DFT results

compound	symmetry	case	lab value	method	remark	computed band gap [eV]
zinc titanium nitride (ZnTiN₂)	No. 122	(001) biaxial strain, ε = +3%	-	SG4	-	1.76
NbNiPt	C2/c	+4.5% biaxial strain in the (001) plane, other dimensions held	-	DFT-PBEsol	-	0.00
Ir₅Pt intermetallic	No. 123	-	-	LDA (VWN)	-	0.00
Mn3Al	Fm-3m	-	-	DFT (r2SCAN)	not the ground state	0.00
yttrium tungsten oxide (YWO₄)	No. 65	(001) biaxial strain, ε = -3%	-	DFT-PBEsol	-	0.00
BBaFO₃Zn	No. 174	(112̄0) biaxial strain, ε = +2%	unstrained BBaFO3Zn (P-6): optical gap 5.56 eV (UV cut-off)	RS-DDH	-	6.89
PSi	No. 164	(0001) biaxial strain, ε = -1%	unstrained PSi (Cmc21): band gap 1.71 eV	HSE06+D3(BJ)	-	1.08
barium zinc oxide (Ba₃ZnO₄)	No. 167	-	-	GW (G₀W₀@r²SCAN)	-	3.57
Sc2VAlN	P4/mmm	-	-	MS2	-	0.00
copper yttrium sulfide (CuYS₂)	No. 62	-	-	hybrid DFT (HSE06)	-	1.94
CdMg₄S₄Se	No. 119	-	-	DD-r²SCANH	-	4.57
manganese boride (MnB₂)	No. 194	-	MnB2 (P6/mmm): band gap 0 eV (a metal, no gap)	OFR2	-	0.00